- Sc6GaAlC2 (P4/mmm): PBE+SOC (remark: doubtful) electronic DOS in a window of about ±0.2 eV centered on the Fermi energy 0.181 states/eV per atom
- Al2PAs (R3m): DFT (PBE) orientationally averaged effective hole mass (harmonic average) 0.318 mₑ
- Ge2SbGaTe5 (P3m1), P3m1 order with 40% unlike pairs: DFT-LDA (remark: doubtful: it includes the strain energy of another functional's geometry) ΔE relative to the P3m1 ordered structure (20% unlike pairs) 5.505 meV/atom
- Cs4BiTaCl12 (R-3m): HSE06 hybrid DFT calculated minimum direct band gap 2.025 eV
- AuAg2In2 (Aea2): DFT (PBEsol) heat of formation 0.03 eV/atom
- NiHg4 (Im-3m): PET-OMat-S (machine-learned potential) heat of formation 0.03 eV/atom; vs lab value: formation enthalpy -2.4 kcal/mol
- PbFe2F8 (I422): r2SCAN meta-GGA largest atomic spin magnetic moment 4.260 μB
- Ga5P2As3 (I-4m2), -1% uniaxial strain along [100]: DFT (PBE) c 28.34 Å, calculated density 4.710 g/cm³, mean NN distance 2.432 Å, minimum first-shell coordination distance d_min of Ga 2.400 Å, distance from Ga to its farthest first-shell neighbor 2.471 Å, mean strain normal to the load axis 0.211 %
- ScGe2InTe5 (P3m1), at 1 GPa: DFT (PBE) calculated energy gap 0.00 eV
- high quartz (silica): BKS (force field) total energy with respect to the Pccn structure -17.52 meV/atom
- Nb2TiRe (P2/m): MACE-MPA-0 (machine-learned potential) (remark: without LO-TO splitting) highest phonon wavenumber at q = 0 (without LO–TO splitting) 249 1/cm
- SnPb6SeTe6 (R3m): PET-OMAD-S (machine-learned potential) cell volume per atom 32.4 Å^3/atom
- BiVN2Br2 (Amm2): PBE+D3(BJ) largest atomic spin magnetic moment 1.572 μB
- In2TeSe (R3m): PBE+D3(BJ) a-axis lattice constant 4.189 Å, c 50.74 Å, calculated density 5.636 g/cm³, mean NN distance 2.755 Å
- 1T-SnSSe, at 0.5 GPa: r2SCAN+D3(BJ) calculated energy gap 0.97 eV; vs lab value: SnSSe (alloy, P-3m1): band gap 1.59 eV (nanostructure, diffuse reflectance)
- Pd2Au3Ag (C2/m), +0.5% biaxial strain in the (001) plane: r2SCAN meta-GGA cell volume per atom 16.7 Å^3/atom
- wurtzite aluminum nitride (P6_3mc), +1.6% uniaxial strain along [0001], other dimensions held: DFT (PBE) lowest zone-centre optic mode frequency (negative when imaginary) 232.2 1/cm
- HfMnZn (Ama2), on the lattice of TaMnZn: DFT (PBE) mean NN distance 2.484 Å, mean Hf-site bond distance (CN = 16) 2.917 Å
- PbZrO3 (P4mm), +1% biaxial strain in the (001) plane: PET-MAD-S 1.6 (machine-learned potential) energy relative to the unstrained structure 2.129 meV/atom, avg. in-plane stress (+ = tension) 2.325 GPa
- CdIn2GeO6 (P-6m2), at 5 GPa: DFT (PBEsol) electronic DOS in a window of about ±0.2 eV centered on the Fermi energy 0.087 states/eV per atom
- Fe2Co3Ag3 (P4mm): DFT (PBE) a-axis lattice constant 3.905 Å, c 7.296 Å, calculated density 9.136 g/cm³, mean NN distance 2.539 Å, minimum first-shell coordination distance d_min of Co 2.408 Å, distance from Co to its farthest first-shell neighbor 2.761 Å
- lanthanum copper oxyselenide (LaCuOSe) (P4/nmm), -1% biaxial strain in the (001) plane: DFT (PBE) energy relative to the unstrained structure 1.736 meV/atom, avg. in-plane stress (+ = tension) -1.461 GPa
- Hf4Ni4Si7 (I4/mmm): DFT (PBE) net magnetic moment μ 0.00 μB per atom
- 2H-tungsten diselenide (P6_3/mmc), -3.6% uniaxial strain along [0001], other dimensions held: GFN1-xTB (tight binding) calculated energy gap 0.87 eV; vs lab value: unstrained WSe2 (2H, P63/mmc): band gap 1.3 eV (time-resolved ARPES)